Compound	Symmetry	Method	Mean atomic volume [Å^3/atom]	lab value
monoclinic Ni2IrPt2	P2/m, No. 10	DFT-r2SCAN	13.4	-
delafossite AuAlO2	R-3m, No. 166	DFT-r2SCAN	11.1	-
monoclinic Lu12BeZr10O38(SO4)	Cm, No. 8	DFT-r2SCAN	15.3	-
BiAlS3	P21/m	r²SCAN+rVV10	25.4	-
trigonal Hf4In2C3Bi2	P-3m1, No. 164	r²SCAN+rVV10	19.4	-
triclinic Ti8TaSi15O47N	P1, No. 1	r²SCANh	11.7	-
monoclinic K3LaF6	P2_1/c, No. 14	DFT-r2SCAN	19.8	-
rhombohedral RbZrAsSe	R3m, No. 160	DFT-r2SCAN	27.7	-
trigonal Ti2TaGe2C2	P-3m1, No. 164	DFT-r2SCAN	13.5	-
tetragonal KNaLa2V2O8	P4mm, No. 99	SCAN	13.4	-
monoclinic Cu3VO4	C2/c, No. 15	DFT-HSE06	12.3	-
monoclinic CrZrNb10Te16	Pm, No. 6	DFT-r2SCAN	27.0	-
Ir10Au22Be15	P2/m	DFT-r2SCAN	13.9	-
orthorhombic Ta4BeSi3As4	Amm2, No. 38	DFT-r2SCAN	15.7	-
monoclinic LuTi5Pt5AuGe6	Cm, No. 8	DFT-r2SCAN	18.2	-
rutile PdF2	P4_2/mnm, No. 136	DFT-HSE06	14.2	volume = 13.64 Å³/atom (diffraction)